Computed values

formula & space group & case & method & remark & electron affinity [eV] & measured \\
\hline
SrCsBr3 & Pnma, no. 62 & (100) facet, film thickness 8.4 Å & HSE06@PBE & - & 2.04 & - \\
wurtzite CdTe & - & (10-10) facet, film thickness 15.9 Å & HSE06@PBE & - & 3.80 & CdTe (F-43m): electron affinity = 4.28 eV \\
ilmenite-type MgGeO3 & R-3, no. 148 & (0001) facet, film thickness 4.6 Å & HSEsol & - & 1.44 & - \\
ordered In0.5Ga0.5Se0.5Te0.5 & - & neutral Te on the Se site in a sheet, periodic cell with 36 atoms & hybrid DFT (HSE06) & doubtful & 3.85 & - \\
RbSbF6 & R-3, no. 148 & (11-20) facet, film thickness 7.7 Å & DFT (LDA) & - & 4.84 & - \\
SnIn2SiO7 & Cm, no. 8 & (010) facet, film thickness 13.3 Å & DFT-PBE & - & 4.83 & - \\
Sr2SeS & P4/mmm & (110) surface, 12.4 Å film & DFT-PBE & - & 2.15 & - \\
ZnHgCdS3 & P3m1, no. 156 & (11-20) facet, film thickness 8.2 Å & DFT (LDA) & - & 4.70 & - \\
orthorhombic ZnGeN2 & Pna21 & (010) surface, 9.7 Å film & DFT-PBE & - & 4.45 & - \\
SnPbSSe & R3m, no. 160 & (11-20) facet, film thickness 6.3 Å & hybrid DFT (HSE06) & - & 3.81 & - \\
ordered Sc0.6In0.4N & I4/mmm, no. 139 & (110) facet, film thickness 9.1 Å & DFT-PBEsol & - & 3.41 & - \\
monoclinic Ga2O3 & - & (100) facet, film thickness 17.9 Å & PBE+D3 & - & 4.73 & electron affinity = 4 eV (single crystal, (100) face, photoemission spectroscopy) \\
HfGeO4 & Cmmm & (100) surface, 6.5 Å film & HSE06@PBE & - & 6.16 & - \\
ilmenite-type NbLiO3 & - & (0001) facet, film thickness 4.7 Å & DFT (r2SCAN) & - & 2.37 & NbLiO3 (R3c): electron affinity = 1.5 eV \\
ordered SrHf0.5Zr0.5O3 & P21/c, no. 14 & (001) facet, film thickness 11.7 Å & r2SCAN+rVV10 & - & 1.91 & - \\
beta-Si3N4 & - & (0001) facet, film thickness 7.3 Å & DFT (r2SCAN) & - & 3.64 & Si3N4 (amorphous): electron affinity = 2.1 eV \\
NaN3 & C2/m & (100) surface, 11.8 Å film & optB86b-vdW & - & 1.60 & - \\
InBP2 & R3m, no. 160 & (11-20) facet, film thickness 3.7 Å & DFT-PBE & - & 4.19 & - \\
Zn2HgSeTe2 & P3m1, no. 156 & (11-20) facet, film thickness 4.3 Å & DFT-PBEsol & - & 3.49 & - \\
ordered W0.5Mo0.5O3 & Pm, no. 6 & nanosheet, 2L & HSE06@PBE & doubtful & 6.53 & - \\
AlGaNP & P3m1, no. 156 & (11-20) facet, film thickness 7.0 Å & DFT-PBEsol & - & 4.28 & - \\
1T-PtSe2 & - & nanosheet, 3L & r2SCAN+D3(BJ) & - & 4.73 & - \\
ordered Hg0.8Zn0.2S & R3m, no. 160 & (11-20) facet, film thickness 4.2 Å & r2SCAN+D3(BJ) & - & 4.27 & - \\
GeSiO4 & P21/c & (010) surface, 8.7 Å film & DFT-PBE & - & 5.56 & - \\